Computed values

HgLi2 (P6/mmm) by r2SCAN => theoretical electronic band gap 0.00 eV
CdSiP2 (Pna2_1), start: r²SCAN by GW (G0W0 from r2SCAN) => theoretical electronic band gap 2.47 eV; vs lab value: CdSiP2 (I-42d): band gap 2.2 eV
ScLaSe3 (Pnma) by HSE06 => theoretical electronic band gap 2.26 eV
LiHgCO3 (P-1) by HSE06 => theoretical electronic band gap 3.60 eV
Bi3TeI7 (P3m1) by HSE06+D3 => theoretical electronic band gap 2.41 eV
CeInNSe2 (P4/nmm) by HSE06 => theoretical electronic band gap 1.12 eV
ScTeI (Pmmn) by DD-r2SCANH with spin-orbit coupling => theoretical electronic band gap 1.28 eV
IrThC2 (Amm2) by r2SCAN => theoretical electronic band gap 0.00 eV
Tb2GeTe (R-3m) by r2SCAN (remark: 4f levels left out) => theoretical electronic band gap 0.00 eV
NiCs2I6 (I4/mmm) by HSE06 with spin-orbit coupling => theoretical electronic band gap 0.75 eV
hexagonal Ge2Sb2Te5 by HSE06 => theoretical electronic band gap 0.58 eV; vs lab value: optical gap 0.5 eV (hexagonal)
Sc2C3N6 (P6_3/mcm) by evGW0 => theoretical electronic band gap 5.25 eV
In6Zn3Pt2Ba (P6/mmm) by r2SCAN => theoretical electronic band gap 0.00 eV
Ag2CuAsS4 (Pmn21) by DD-r2SCANH with spin-orbit coupling => theoretical electronic band gap 1.12 eV
K2NiSe2 (Immm) by HSE06 => theoretical electronic band gap 1.98 eV
GaAg2TlTe4 (I-4) by HSE06 => theoretical electronic band gap 0.61 eV